Simulation summary

* Sr₂CoO₂I₂, 2D sheet: DFT (PBE) WF 4.41 eV
* RuCuAg (I4mm): PET-OMAD-S (machine-learned potential) formation energy per atom 0.38 eV per atom
* alpha-quartz SiO₂: rigid-ion Morse (force field) bulk modulus K 38 GPa; vs expt.: bulk modulus 37 GPa (quartz, adiabatic)
* hexagonal InGaO₃, under biaxial strain of +1% in the (0001) plane: PET-OMAD-S (machine-learned potential) strain energy 2.124 meV atom⁻¹, average in-plane stress (σ_xx + σ_yy)/2 (tensile > 0) 2.876 GPa
* TaNbCN (P6̄, #174), under biaxial strain of +1.5% in the (112̄0) plane: PW91 calculated E_gap 0.00 eV
* Al2Ru (I4/mcm), at 9 GPa: DFT (PBEsol) calculated E_gap 0.00 eV; vs expt.: Al2Ru (Fddd) at ambient pressure: band gap 0.3 eV (polycrystal, 95% dense, Arrhenius fit of resistivity above 500 K)
* Co2Ni2SiGe (Pm), -0.75% uniaxial strain along [001]: SCAN density of states N(E) averaged over approximately E_F ± 0.4 eV 0.699 states/eV per atom
* ordered Sc₀.₅In₀.₅N (R3̄m, #166), uniaxial strain ∥ [0001]: -1.5%: PET-MAD-S 1.6 (machine-learned potential) mean atomic volume 11.8 A^3/atom
* perovskite KMgF3 (Pm-3m), +3% uniaxial strain along [110]: DFT (PBEsol) density 3.110 g/cm3, mean distance to the closest neighbouring atom 2.158 Å, minimum distance from K to its nearest neighbors 2.797 Å, longest K–X distance (X = first-shell neighbor) 2.902 Å, mean strain normal to the load axis -0.674 %; vs expt.: unstrained KMgF3 (Pm-3m): density 3.2 g/cm³
* ordered NaCl₀.₈Br₀.₂ (R3̄m, #166), -2.25% biaxial strain parallel to (0001), zero out-of-plane strain: DFT (PBEsol) (remark: without LO-TO splitting) highest phonon wavenumber at q = 0 (without LO–TO splitting) 258 cm^-1
* NbFeCoSi (F4̄3m, #216), uniaxial strain ∥ [110]: -3%: DFT (PBE) density of states N(E) averaged over approximately E_F ± 0.2 eV 0.293 states/eV per atom, ⟨v_F⟩ 2.670 10⁵ m/s, spin polarization P close to the Fermi level 89.12 %, maximum site-projected spin moment 1.048 Bohr magnetons
* TiVO4 (C2/c): DFT-LDA (remark: doubtful: it includes the strain energy of another functional's geometry) energy relative to the ordered Pmn21 structure 1.843 meV atom⁻¹
* InGaAl2O6 (R3), R3 order with 75% unlike pairs: DFT (r2SCAN) lattice constant a 5.026 Å, lattice constant c 13.41 Å, density 5.679 g/cm3, mean distance to the closest neighbouring atom 1.920 Å
* ordered CuInS₁.₅Se₀.₅ (C2, #5): DFT (PBEsol) minimum distance from In to its nearest neighbors 2.492 Å, longest In–X distance (X = first-shell neighbor) 2.589 Å
* LaMnTeO6 (Cc): DFT (r2SCAN) magnetic moment 0.45 μB/atom
* Cs₂SeBr₆ (Fm3̄m, #225): r2SCAN+D3(BJ)-ATM (remark: without LO-TO splitting) highest phonon wavenumber at q = 0 (without LO–TO splitting) 212 cm^-1
* MoSi₃C₄ (P3m1, #156), [112̄0], [11̄00] shear strain component = +6.75%: DFT (r2SCAN) density of states N(E) averaged over approximately E_F ± 0.2 eV 0.281 states/eV per atom, strain energy 21.48 meV atom⁻¹, tangential stress 9.364 GPa
* Fe₂Ru₃Ni₃ (Pmmm, #47), uniaxial strain ∥ [010]: +1.2%: DFT (r2SCAN) magnetic moment 0.99 μB/atom
* ordered Sc₀.₈₇₅Ga₀.₁₂₅N (R3̄m, #166): PET-OMat-S (machine-learned potential) G_H 121.9 GPa, Hill Young's modulus E_H 303.3 GPa, elastic stiffness constant C11 393.3 GPa, elastic stiffness constant C12 114.2 GPa, elastic stiffness constant C13 88.80 GPa, elastic stiffness constant C33 407.4 GPa
* TaNb₂N₃ (P6̄m2, #187), uniaxial strain ∥ [112̄0]: -1%: DFT (PBEsol) mean atomic volume 10.6 A^3/atom
* PbSi₇ (Amm2, #38): DFT (r2SCAN) calculated E_gap 0.00 eV
* ordered RuGe₀.₅Si₀.₅ (P2₁, #4): PET-OMat-S (machine-learned potential) formation energy per atom -0.42 eV per atom
* R-phase BiFeO₃, under biaxial strain of +0.5% in the (0001) plane: DFT (PBE) perpendicular strain ε_⊥ along the (0001) normal -0.348 %
* HFeO₂ (Cm, #8): MACE-MPA-0 (machine-learned potential) (remark: doubtful) mean atomic volume 9.6 A^3/atom; vs expt.: HFeO2 (Cmc21): volume 9.32 Å³/atom (diffraction)
* 2H-CuInO₂ (P6₃/mmc, #194): DFT (r2SCAN) (remark: doubtful: it includes the strain energy of another functional's geometry) formation energy per atom -1.35 eV per atom
* Pb₂GeS₃ (P3m1, #156): DFT (PBEsol) density 6.923 g/cm3, mean distance to the closest neighbouring atom 2.828 Å, lattice constant a 4.022 Å, lattice constant c 19.97 Å, average distance from the S site to its 6 nearest neighbors 2.860 Å
* Fe₂CoNiB₂ (Fmm2, #42), under biaxial strain of +2.25% in the (001) plane: RPBE magnetic moment 0.77 μB/atom
* Hf₃SSe₅ (P3m1, #156): PBE+D3(BJ) (remark: doubtful: the gap is so narrow that the bands may be inverted) effective mass of electrons 0.42 m_0
* GaAlN2 (Cm): HSE06@PBE calculated E_gap 4.27 eV
* LiFeF₄ (P2₁/c, #14): DFT (r2SCAN) maximum site-projected spin moment 4.270 Bohr magnetons
* alpha-SnO, under biaxial strain of +1.2% in the (001) plane: optB88-vdW lowest q = 0 optical phonon frequency ν_opt (minus sign if imaginary) 109.6 cm^-1
* ordered Rb₀.₅Na₀.₅F (R3̄m, #166): DFT (PBEsol) calculated minimum direct band gap 5.713 eV